Computed values

Calculations on cubic ReRuRhGe in F-43m with GGA-PBEsol yield a D_calc of 13.61 g cm⁻³, an average nearest-neighbor distance of 2.637 Å, a unit cell dimension a of 6.090 Å and a mean distance d_avg of the 8 nearest atoms from the Re site of 2.637 Å.

Calculations on tetragonal Ba4Mg3ZnGe4 in I-42m with r²SCAN yield a D_calc of 4.816 g cm⁻³, an average nearest-neighbor distance of 2.990 Å, a unit cell dimension a of 6.559 Å, a cell length c of 15.68 Å, an average distance between Mg and its 4 nearest neighbours of 2.815 Å and an average distance between Zn and its 4 nearest neighbours of 2.782 Å.

Calculations on rhombohedral CuTlO2 in R-3m with GGA-PBEsol yield a D_calc of 8.156 g cm⁻³, an average nearest-neighbor distance of 1.920 Å, a unit cell dimension a of 3.482 Å, a cell length c of 17.44 Å and a mean distance d_avg of the 6 nearest atoms from the Tl site of 2.298 Å.

With r²SCAN, we obtain for orthorhombic CaZnO2 in Cmcm a D_calc of 4.623 g cm⁻³, an average nearest-neighbor distance of 2.058 Å, a unit cell dimension a of 3.188 Å, a lattice constant b of 10.91 Å, a cell length c of 5.675 Å and a mean distance d_avg of the 6 nearest atoms from the Ca site of 2.425 Å.

Calculations on CuBiTe in Pmn21 with r²SCAN yield a D_calc of 8.702 g cm⁻³, an average nearest-neighbor distance of 2.708 Å, a unit cell dimension a of 4.106 Å, a lattice constant b of 5.509 Å, a cell length c of 6.752 Å and a mean distance d_avg of the 6 nearest atoms from the Cu site of 2.738 Å.

With HSE, we obtain for cubic double perovskite Sr2MnTeO6 (remark: not the ground state) a D_calc of 5.788 g cm⁻³, an average nearest-neighbor distance of 2.117 Å, a unit cell dimension a of 8.045 Å and a mean distance d_avg of the 12 nearest atoms from the Sr site of 2.846 Å.

With r²SCAN, we obtain for orthorhombic Al3GaPSb3 in Amm2 a D_calc of 4.203 g cm⁻³, an average nearest-neighbor distance of 2.531 Å, a unit cell dimension a of 4.244 Å, a lattice constant b of 8.487 Å, a cell length c of 12.00 Å and an average distance between Al and its 4 nearest neighbours of 2.601 Å.

Calculations on monoclinic Ca7MgSeSTe6 in Pm with r²SCAN yield a D_calc of 3.355 g cm⁻³, an average nearest-neighbor distance of 2.829 Å, a unit cell dimension a of 6.297 Å, a lattice constant b of 10.29 Å, a cell length c of 9.026 Å and a ∠(a, c) of the conventional cell of 90.06 degrees.

Calculations on orthorhombic NbTi2CN2 in Amm2 with r²SCAN yield a D_calc of 6.053 g cm⁻³, an average nearest-neighbor distance of 2.187 Å, a unit cell dimension a of 2.750 Å, a lattice constant b of 2.958 Å, a cell length c of 15.43 Å and a mean distance d_avg of the 6 nearest atoms from the Ti site of 2.192 Å.

Calculations on Ga5PN3Sb in Imm2 with r²SCAN yield a D_calc of 5.721 g cm⁻³, an average nearest-neighbor distance of 2.124 Å, a unit cell dimension a of 3.503 Å, a lattice constant b of 3.561 Å, a cell length c of 25.28 Å and a mean distance d_avg of the 4 nearest atoms from the N site of 2.024 Å.

Calculations on In3BNP3 in Cm with r²SCAN yield a D_calc of 4.914 g cm⁻³, an average nearest-neighbor distance of 2.095 Å, a unit cell dimension a of 12.46 Å, a lattice constant b of 3.801 Å, a cell length c of 6.653 Å and a ∠(a, c) of the conventional cell of 97.73 degrees.

With r²SCAN, we obtain for orthorhombic Au2CdGeSe2Te2 in Fmm2 a D_calc of 7.148 g cm⁻³, an average nearest-neighbor distance of 2.566 Å, a unit cell dimension a of 8.690 Å, a lattice constant b of 8.791 Å, a cell length c of 12.07 Å and a mean distance d_avg of the 4 nearest atoms from the Au site of 2.660 Å.

Experimentally, YVO4 (I41/a) has a = 5.032, c = 11.233 Å (powder, synchrotron X-ray diffraction). Experimentally, YVO4 (I41/amd) has a density of 4.23 g/cm³ (single crystal, 300 K). Calculations on scheelite-type YVO4 with HSE yield a D_calc of 4.799 g cm⁻³, an average nearest-neighbor distance of 1.819 Å, a unit cell dimension a of 5.018 Å, a cell length c of 11.20 Å and an average distance between V and its 4 nearest neighbours of 1.712 Å.

With r²SCAN, we obtain for tetragonal Zr4Ti3NbGe4 in I-42m a D_calc of 6.764 g cm⁻³, an average nearest-neighbor distance of 2.740 Å, a unit cell dimension a of 5.409 Å, a cell length c of 14.97 Å, an average distance between Ti and its 8 nearest neighbours of 2.714 Å and an average distance between Nb and its 8 nearest neighbours of 2.723 Å.

With r²SCAN, we obtain for orthorhombic TaSe2F in Imma a D_calc of 5.782 g cm⁻³, an average nearest-neighbor distance of 2.300 Å, a unit cell dimension a of 6.476 Å, a lattice constant b of 10.01 Å, a cell length c of 6.341 Å and a mean distance d_avg of the 2 nearest atoms from the Se site of 2.445 Å.

Calculations on trigonal RbCdInI6 in P312 with r²SCAN yield a D_calc of 4.302 g cm⁻³, an average nearest-neighbor distance of 3.031 Å, a unit cell dimension a of 7.632 Å, a cell length c of 8.218 Å and a mean distance d_avg of the 2 nearest atoms from the I site of 2.972 Å.

Calculations on trigonal In4Ga2Sb3As3 in P3m1 with r²SCAN yield a D_calc of 5.513 g cm⁻³, an average nearest-neighbor distance of 2.643 Å, a unit cell dimension a of 4.381 Å, a cell length c of 21.54 Å and a mean distance d_avg of the 4 nearest atoms from the Sb site of 2.727 Å.

Experiment gives InS (Pnnm) a density of 5.18 g/cm³. With r2SCAN+D3(BJ), we obtain for cubic InS in F-43m a D_calc of 4.058 g cm⁻³, an average nearest-neighbor distance of 2.692 Å, a unit cell dimension a of 6.218 Å and a minimum pair distance r_min around In sites of 2.692 Å.

With GGA-PBEsol, we obtain for tetragonal Ti4MoAl3 in P4/mmm a D_calc of 4.872 g cm⁻³, an average nearest-neighbor distance of 2.723 Å, a unit cell dimension a of 3.249 Å, a cell length c of 11.89 Å and a mean distance d_avg of the 8 nearest atoms from the Al site of 2.749 Å.

With r²SCAN, we obtain for La2SeSF2 in Imm2 a D_calc of 5.713 g cm⁻³, an average nearest-neighbor distance of 2.654 Å, an average distance between S and its 12 nearest neighbours of 3.164 Å and an average distance between Se and its 12 nearest neighbours of 3.174 Å.

Calculations on cubic Ba2AuAs in Fm-3m with HSE yield a D_calc of 7.105 g cm⁻³, an average nearest-neighbor distance of 3.462 Å, a unit cell dimension a of 7.995 Å and a mean distance d_avg of the 8 nearest atoms from the As site of 3.462 Å.

Calculations on hexagonal Li6SbAs in P-6m2 (1/1 superlattice) with GGA-PBEsol yield a D_calc of 2.823 g cm⁻³, an average nearest-neighbor distance of 2.583 Å, a unit cell dimension a of 4.497 Å, a cell length c of 8.003 Å, an average distance between Sb and its 11 nearest neighbours of 2.810 Å and an average distance between As and its 11 nearest neighbours of 2.759 Å.

Calculations on CrPt2 in Immm with r²SCAN (remark: not the ground state; doubtful) yield a D_calc of 17.55 g cm⁻³, an average nearest-neighbor distance of 2.643 Å, a unit cell dimension a of 2.696 Å, a lattice constant b of 3.783 Å, a cell length c of 8.203 Å and a mean distance d_avg of the 12 nearest atoms from the Cr site of 2.693 Å.

Calculations on orthorhombic Pt2SeS in Fmmm with r²SCAN yield a D_calc of 10.33 g cm⁻³, an average nearest-neighbor distance of 2.365 Å, a unit cell dimension a of 7.161 Å, a lattice constant b of 7.165 Å, a cell length c of 12.57 Å and an average distance between S and its 4 nearest neighbours of 2.355 Å.

Calculations on MgScRuCu in F-43m with r²SCAN yield a D_calc of 6.186 g cm⁻³, an average nearest-neighbor distance of 2.732 Å, a unit cell dimension a of 6.309 Å and a mean distance d_avg of the 8 nearest atoms from the Ru site of 2.732 Å.

With r²SCAN, we obtain for B3N2As in C222 a D_calc of 4.537 g cm⁻³, an average nearest-neighbor distance of 1.704 Å, a unit cell dimension a of 4.055 Å, a lattice constant b of 12.09 Å, a cell length c of 4.044 Å and a mean distance d_avg of the 4 nearest atoms from the As site of 1.927 Å.

With HSE06+D3, we obtain for monoclinic ZnCdAt4 in P2/m a D_calc of 7.499 g cm⁻³, an average nearest-neighbor distance of 2.978 Å, an average distance between Cd and its 6 nearest neighbours of 3.063 Å and an average distance between Zn and its 6 nearest neighbours of 2.961 Å.

With HSE06+D3, we obtain for HfZr3I8 in R3m a D_calc of 6.617 g cm⁻³, an average nearest-neighbor distance of 2.892 Å, a unit cell dimension a of 7.513 Å, a cell length c of 22.60 Å and a mean distance d_avg of the 3 nearest atoms from the I site of 2.901 Å.

With r2SCAN+D3(BJ), we obtain for rhombohedral HfPt2Se6 in R-3 a D_calc of 8.282 g cm⁻³, an average nearest-neighbor distance of 2.541 Å, a unit cell dimension a of 6.319 Å, a cell length c of 18.14 Å and a mean distance d_avg of the 3 nearest atoms from the Se site of 2.574 Å.

With r2SCAN+D3(BJ), we obtain for orthorhombic Zr2TiTe2 in Cmcm a D_calc of 6.638 g cm⁻³, an average nearest-neighbor distance of 2.898 Å, a unit cell dimension a of 5.174 Å, a lattice constant b of 18.14 Å, a cell length c of 5.175 Å and an average distance between Zr and its 10 nearest neighbours of 3.102 Å.

Calculations on trigonal CsYSe2 in P-3m1 with HSE yield a D_calc of 4.807 g cm⁻³, an average nearest-neighbor distance of 3.079 Å, a unit cell dimension a of 4.222 Å, a cell length c of 8.497 Å and a mean distance d_avg of the 6 nearest atoms from the Cs site of 3.627 Å.

Calculations on KBrCl2 in R-3m with HSE yield a D_calc of 1.917 g cm⁻³, an average nearest-neighbor distance of 2.593 Å, a unit cell dimension a of 5.065 Å, a cell length c of 22.21 Å, a mean nearest-neighbour distance of Br of 2.389 Å and a mean nearest-neighbour distance of Cl of 2.389 Å.